At the optB88-vdW+U level, AuBi3O6 in P2/m, monoclinic shows a calculated E_g^dir of 1.169 eV.
At the MACE-MPA-0 (machine-learned potential) level, Bi2Te3O10 in C2/c, monoclinic ((001) biaxial strain, ε = -0.75%) (remark: doubtful: it relaxed to a cell whose proportions differ from the given one's by over 8%) shows an elastic strain energy of 0.331 meV atom⁻¹ and a mean in-plane stress (negative in compression) of -0.408 GPa.
At the PBEsol level, LiAgCu4Ga2S8 in Amm2 shows an average volume per atom of 18.5 Å³/atom.
At the r2SCAN level, In2Ga2BAs5 in I-4m2 shows an average volume per atom of 22.9 Å³/atom.
According to r2SCAN, Ti2Tl3 in Fdd2, orthorhombic (remark: doubtful) has a maximum first-shell Tl–neighbour separation r_max of 3.437 Å.
According to GAM, GeSeTe in Immm, orthorhombic (under 4.5 GPa pressure) has a N(E) within ~0.2 eV of E_F of 0.378 states/eV per atom.
At the rev-vdW-DF2 level, LaSeCl in Pmmn, orthorhombic shows a harmonic mean of the directional hole effective masses of 0.668 m0.
At the MACE-MPA-0 (machine-learned potential) level, Co2NiPd3 in P3m1, trigonal shows a VRH shear modulus G of 65.21 GPa, an isotropic Young's modulus in the Voigt–Reuss–Hill (VRH) scheme of 173.0 GPa, a single-crystal elastic constant C11 of 268.9 GPa, a single-crystal elastic constant C12 of 141.2 GPa, a single-crystal elastic constant C13 of 98.43 GPa and a single-crystal elastic constant C33 of 285.5 GPa.
According to PET-OMat-S (machine-learned potential), AgInGa5 in P4/mmm, tetragonal (remark: doubtful: it relaxed to a cell whose proportions differ from the given one's by over 8%) has a VRH shear modulus G of 5.09 GPa, an isotropic Young's modulus in the Voigt–Reuss–Hill (VRH) scheme of 14.66 GPa, a single-crystal elastic constant C11 of 43.32 GPa, a single-crystal elastic constant C12 of 38.09 GPa, a single-crystal elastic constant C13 of 35.41 GPa and a single-crystal elastic constant C33 of 57.36 GPa.
According to PBEsol, Co3Zn2Sn in P-3m1 (on the lattice of Co3Zn2Ge) has a N(E) within ~0.2 eV of E_F of 0.405 states/eV per atom.
According to r2SCAN, SrCrF6 in R-3m has an a of 7.103 Å, a c lattice constant of 6.843 Å, a crystallographic density D_x of 4.226 g cm⁻³ and a ⟨d_NN⟩ of 1.931 Å. Experiment gives it a = 7.109, c = 6.863 Å (diffraction).
At the PET-OMat-S (machine-learned potential) level, RhNi3Ag4 in R3m, rhombohedral shows a bulk modulus K of 135 GPa.